With hybrid DFT (HSE06), we obtain for SnTiS2Se2 in P3m1, no. 156 a calculated energy gap of 0.72 eV.
Calculations on PtCd2In in P4/mmm with mBEEF yield a calculated energy gap of 0.00 eV.
With hybrid DFT (HSE06), we obtain for SnSi2 in C2/m a calculated energy gap of 0.76 eV.
Calculations on Cs2PtH6 in Fm-3m, no. 225 with mBEEF yield a calculated energy gap of 4.41 eV.
With B3LYP, we obtain for AuO2F6 in P-1, no. 2 a calculated energy gap of 2.36 eV.
Calculations on Pb2Cd2S3Se in R-3m, no. 166 (shear strain of +2.4% between the [1-100] and [0001] directions) with DFT (r2SCAN) yield a calculated energy gap of 0.88 eV.
Calculations on B2PSb in R3m, no. 160 with CAM-B3LYP yield a calculated energy gap of 4.10 eV.
With optB88-vdW, we obtain for LaYV2O8 in I-4, no. 82 (under biaxial strain of -3% in the (100) plane, other dimensions fixed) a calculated energy gap of 2.82 eV.
Calculations on Au2Cu2Sn in I4mm with HISS yield a calculated energy gap of 0.00 eV.
With DD-PBE0, we obtain for RbCsSc2Se4 in P-6m2 a calculated energy gap of 2.47 eV.
Calculations on TiGeO4 in I-4m2, no. 119 (under biaxial strain of -2% in the (001) plane) with HLE17 yield a calculated energy gap of 2.44 eV.
With HSE06+D3, we obtain for InGaS3 in Cmc21, no. 36 (under biaxial strain of +1.5% in the (010) plane, other dimensions fixed) a calculated energy gap of 2.68 eV. Experiment gives unstrained InGaS3 (P61) a band gap of 2.73 eV (imaging spectroscopic ellipsometry).